Nb4NiP (I422) by r²SCAN → D_calc 8.18 g/cm³, cohesive energy of the solid 6.23 eV/atom, DOS(E_F) 0.61 per eV per atom
BaPd2SnAs (I4/mmm) by r²SCAN → heat of formation -0.82 eV/atom
RbKHgTe2 (I-4m2) by HSEsol → V/N 37.1 Å^3/atom
Mg5Ir2Pt (P4/nmm) by r²SCAN → total magnetic moment per atom 0.00 Bohr magnetons per atom
PaNiPt2 (Cmcm) by r²SCAN → heat of formation -0.88 eV/atom
ScTi3TaC5 (R3m) by r²SCAN → heat of formation -0.88 eV/atom
C11b TaNi2 by GGA-PBE → V/N 13.3 Å^3/atom [measured: volume 13.11 Å³/atom (diffraction)]
CsSrTeCl (P4/nmm) by r²SCAN → static k value 8.1
Hg2Te2O7 (Imm2) by r2SCANh → heat of formation -0.72 eV/atom
CaCrSiS4 (I-4) by r2SCAN+rVV10 → maximum local magnetic moment 3.31 Bohr magnetons, magnetic polarization J 0.00 T, energy gain of the FM state over the most stable alternative spin configuration -4.1 meV per magnetic atom
Ra2BaI6 (P-3m1) by r2SCAN+rVV10 → theoretical band-gap energy 4.02 eV
MgMnBrCl3 (Cc) by r2SCAN+U+rVV10 → largest altermagnetic splitting between spin-up and spin-down bands 0.41 eV, avg. altermagnetic splitting ΔE_avg 0.064 eV, E(lowest non-altermagnetic order) − E(lowest altermagnetic order) 3.1 meV per magnetic atom
Sr2Pd2Ge (Fdd2) by r²SCAN → V/N 23.9 Å^3/atom
Hf2MnIn (Fm-3m) by r²SCAN → D_calc 10.88 g/cm³, decomposition energy ΔE_d (compound minus competing phases) 193 meV atom⁻¹, cohesive energy of the solid 4.61 eV/atom, DOS(E_F) 0.73 per eV per atom
α-CoI2 (P-3m1) by r2SCAN+rVV10 → maximum local magnetic moment 2.51 Bohr magnetons, magnetic polarization J 0.00 T, energy gain of the FM state over the most stable alternative spin configuration -9 meV per magnetic atom
MnCrAsO6 (P-421m) by r2SCAN+U → largest altermagnetic splitting between spin-up and spin-down bands 0.16 eV, avg. altermagnetic splitting ΔE_avg 0.044 eV, E(lowest non-altermagnetic order) − E(lowest altermagnetic order) 16.7 meV per magnetic atom
Cs3Li2Au3S4 (P2/m) by r2SCAN+rVV10 → total magnetic moment per atom 0.00 Bohr magnetons per atom
MgMn3Co2Ni2 (Pn-3m) by r²SCAN → maximum local magnetic moment 3.32 Bohr magnetons, magnetic polarization J 1.58 T, spin polarization ratio at the Fermi energy (absolute value) 55 %, energy gain of the FM state over the most stable alternative spin configuration 89 meV per magnetic atom
V3O6(AsO4) (Pc) by r2SCAN+U → V/N 12.9 Å^3/atom
La5Ni2Sn (I4/mcm) by r²SCAN (remark: the magnetic order is undecided) → maximum local magnetic moment 0.07 Bohr magnetons, magnetic polarization J 0.02 T, spin polarization ratio at the Fermi energy (absolute value) 0.0 %, energy gain of the FM state over the most stable alternative spin configuration 3.2 meV per magnetic atom
CsLiO (I4/mmm) by r²SCAN → heat of formation -1.44 eV/atom
Cu2MnVS4 (P-42m) by r²SCAN → maximum local magnetic moment 3.95 Bohr magnetons, magnetic polarization J 0.00 T, energy gain of the FM state over the most stable alternative spin configuration -7 meV per magnetic atom
BaTa2O6 (P63/mcm) by r²SCAN → V/N 15.6 Å^3/atom
Bi4Se3S3 (Pmn21) by r2SCAN+rVV10 → V/N 27.1 Å^3/atom